Task: estimate the revPBE result for Mg4TeSeS2 (Cm).
Answer: E_form -1.2 eV/atom

Q: What does GGA-PBEsol give for Pb2Zn2S3Te (P3m1, #156) (remark: doubtful: it includes the strain energy of another functional's geometry)?
A: The E_form is -0.4 eV/atom.

Task: estimate the MACE-MPA-0 (machine-learned potential) result for PbSnNb2O6 (P4/mmm, #123).
Answer: E_form -2.0 eV/atom

Task: estimate the r2SCAN meta-GGA result for Ta2O5 (I4/mmm, #139) (remark: doubtful: it includes the strain energy of another functional's geometry).
Answer: E_form -2.9 eV/atom
Experimentally, Ta2O5 (phase not stated) has a formation enthalpy of -2062 kJ/mol.

Q: What does GGA-PBEsol give for HfWB (P3m1, #156)?
A: The E_form is -0.2 eV/atom.

Q: What does r²SCAN+rVV10 give for WSnS4 (P-6m2, #187) (remark: doubtful: it includes the strain energy of another functional's geometry)?
A: The E_form is -0.5 eV/atom.

Q: What does MACE-MPA-0 (machine-learned potential) give for IrNi7Ge2Si6 (Pm, #6)?
A: The E_form is -0.5 eV/atom.

Task: estimate the GGA-PBE result for MgZnSi2O6 (Pmc21, #26).
Answer: E_form -2.3 eV/atom

Q: What does PET-MAD-S 1.6 (machine-learned potential) give for ordered PbSe0.75Te0.25 (R-3m, #166)?
A: The E_form is -0.6 eV/atom.

Q: What does SCAN give for HfTi5C3N3 (Cm) (remark: doubtful: it includes the strain energy of another functional's geometry)?
A: The E_form is -1.5 eV/atom.

Task: estimate the GGA-PBEsol result for TiMg (P4/mmm, #123).
Answer: E_form 0.2 eV/atom

Task: estimate the RPBE result for ferroelectric LiNbO3 (starting from the monoclinic Cc structure) (remark: doubtful: it includes the strain energy of another functional's geometry).
Answer: E_form -2.5 eV/atom
Experiment gives it a formation enthalpy of -1342 kJ/mol (rhombohedral, powder, 298 K, oxide melt solution calorimetry with thermochemical cycle).

Task: estimate the GGA-PBE result for TaWCo (P3m1, #156).
Answer: E_form 0.3 eV/atom

Task: estimate the GGA-PBEsol result for V2N (I41/amd).
Answer: E_form -1.0 eV/atom
Experimentally, V2N (P-31m) has a formation enthalpy of -264.5 kJ/mol (298 K).

Q: What does PET-OMAD-S (machine-learned potential) give for ordered Ti0.5Zr0.5N (P-6m2, #187)?
A: The E_form is -1.8 eV/atom.

Task: estimate the DFT-LDA result for WReTe4 (P-6m2, #187) (remark: doubtful: it includes the strain energy of another functional's geometry).
Answer: E_form 0.1 eV/atom

Q: What does DFT-LDA give for Cd5HgS6 (P3m1, #156)?
A: The E_form is -0.6 eV/atom.

Q: What does PET-OMat-S (machine-learned potential) give for NiAu7 (Fm-3m)?
A: The E_form is 0.0 eV/atom.

Q: What does BLYP give for Ti2PtNiSi2 (Pmn21, #31)?
A: The E_form is -0.8 eV/atom.

Task: estimate the GGA-PBE result for Ba2TiZrO6 (P4/mmm, #123).
Answer: E_form -3.2 eV/atom

Q: What does PET-OMAD-S+D3(BJ) (machine-learned potential) give for ordered Sb2Se1.5Te1.5 (P2/m, #10)?
A: The E_form is -0.2 eV/atom.

Task: estimate the r2SCAN meta-GGA result for NbVWSe8 (Cm, #8) (remark: doubtful: it includes the strain energy of another functional's geometry).
Answer: E_form -0.3 eV/atom

Q: What does MACE-MPA-0 (machine-learned potential) give for Li2SrTaNbS7 (Cmmm) (remark: doubtful: it relaxed to a cell whose proportions differ from the given one's by over 8%)?
A: The E_form is -1.1 eV/atom.

Q: What does GGA-PBE give for Mo3Cr3C4 (Amm2, #38)?
A: The E_form is 0.2 eV/atom.

Q: What does r²SCAN+rVV10 give for Ag5CuSn2 (Pmm2, #25) (remark: doubtful: it includes the strain energy of another functional's geometry)?
A: The E_form is 0.1 eV/atom.

Task: estimate the GGA-PBEsol result for W2MoN3 (R32, #155) (ordered R32 structure with 58% unlike-atom pairs).
Answer: E_form -0.4 eV/atom

Task: estimate the r²SCAN+rVV10 result for Heusler TmAg2In.
Answer: E_form -0.3 eV/atom

Q: What does GGA-PBE give for TiMoCo6 (P-6m2)?
A: The E_form is -0.2 eV/atom.

Task: estimate the GGA-PBE result for La2BiAlO6 (P4/mmm, #123).
Answer: E_form -2.3 eV/atom

Q: What does DFT-LDA give for GeZr3O8 (R-3m, #166) (remark: doubtful: it includes the strain energy of another functional's geometry)?
A: The E_form is -3.4 eV/atom.

Q: What does MACE-MPA-0 (machine-learned potential) give for Rh2Sb (Fm-3m, #225)?
A: The E_form is -0.3 eV/atom.

Q: What does GGA-PBEsol give for ordered Hf0.75Zr0.25O2 (I-42m, #121) (remark: doubtful: it includes the strain energy of another functional's geometry)?
A: The E_form is -3.6 eV/atom.